First-principles data

Q: What does PBE0 give for ordered Ba1.5Sr1.5BeO4 in R32?
A: The computed band gap is 5.28 eV.

Task: estimate the r²SCAN result for Mg2ZnN2 in Ibam.
Answer: computed band gap 2.08 eV

Task: estimate the GW (G0W0@r²SCAN) result for Ag2O3 in Fdd2.
Answer: computed band gap 1.30 eV

Task: estimate the HSE06 result for PdTe2 in P-3m1.
Answer: computed band gap 0.00 eV
In the lab, PdTe2 (P-3m1) shows a band gap of 0 eV (C6, a metal, no gap).

Q: What does HSE06 give for ordered CuGa0.5Al0.5O2 in C2/c?
A: The computed band gap is 2.96 eV.
As measured, CuGa0.5Al0.5O2 (alloy, R-3m) has a band gap of 2.84 eV (optical absorption).

Q: What does DD-r²SCANH with spin-orbit coupling give for Ba2Ca3Si2N6 in P-1?
A: The computed band gap is 3.76 eV.

Q: What does r²SCAN give for ordered In0.25Al0.75Sb0.75As0.25 in Pmc21?
A: The computed band gap is 0.84 eV.

Task: estimate the G0W0 with spin-orbit coupling result for PbS2 in P-3m1.
Answer: computed band gap 0.80 eV

Task: estimate the r²SCAN result for LuCuThS4 in P4122.
Answer: computed band gap 0.86 eV

Q: What does HSE06 give for Ba3AlBi3 in Cmce?
A: The computed band gap is 0.76 eV.

Task: estimate the HSE06 result for HfSnO4 in Cmmm.
Answer: computed band gap 4.15 eV

Task: estimate the an optimally tuned hybrid with spin-orbit coupling result for Li3Ag2AuGa6O12 in C2/m.
Answer: computed band gap 2.73 eV

Task: estimate the HSE06 result for Ba2SrMgTa2O9 in P63/mmc.
Answer: computed band gap 5.01 eV

Q: What does HSE06 give for Lu2HfSnS6 in R3?
A: The computed band gap is 2.09 eV.

Task: estimate the r²SCAN result for Nb3Re2Sn2 in I4/mmm.
Answer: computed band gap 0.00 eV

Q: What does HSE06+D3 give for GaI in Cmcm?
A: The computed band gap is 1.74 eV.

Task: estimate the HSE06 result for PbGd15O24 in P1.
Answer: computed band gap 2.46 eV

Task: estimate the PBE0 result for Al2Mo2O8(AsO4) in C2/c.
Answer: computed band gap 1.47 eV

Q: What does HSE06 give for Li4CdGe2TeS6 in Cc?
A: The computed band gap is 3.38 eV.

Q: What does r²SCAN+rVV10 give for Li4Al3Sb2Te2I3 in I-4m2?
A: The computed band gap is 1.79 eV.

Q: What does GW (G0W0@r²SCAN) give for SrSnO2 in Pmmn (start: r²SCAN)?
A: The computed band gap is 2.36 eV.

Q: What does HSE06 give for Hf2CS2 in P-3m1?
A: The computed band gap is 0.00 eV.

Task: estimate the HSE06 result for La3Y5Mg4Te4Se12 in Pm.
Answer: computed band gap 2.76 eV

Q: What does r²SCAN give for Li2Zr3N4 in R3m?
A: The computed band gap is 0.00 eV.

Q: What does HSE06 give for LiTlBa2Mg4Cr2O8(PO4)4 in R3?
A: The computed band gap is 4.08 eV.

Q: What does r²SCAN give for HfTi2B6 in R-3m?
A: The computed band gap is 0.00 eV.

Task: estimate the HSE06 result for La5Al3Ge3O18 in P-1.
Answer: computed band gap 4.89 eV

Q: What does r²SCAN give for Pt4Cu in P-3m1?
A: The computed band gap is 0.00 eV.

Q: What does HSE06 give for Cu2B2O3I2 in C2?
A: The computed band gap is 3.16 eV.

Task: estimate the r²SCAN result for Cu3PO4 in I-42m.
Answer: computed band gap 0.00 eV

Q: What does r²SCAN give for body-centered cubic Mo?
A: The computed band gap is 0.00 eV.
When it is measured, the band gap is 0 eV (a metal, no gap).

Task: estimate the HSE06 result for SbO2(OH) in P-1.
Answer: computed band gap 3.65 eV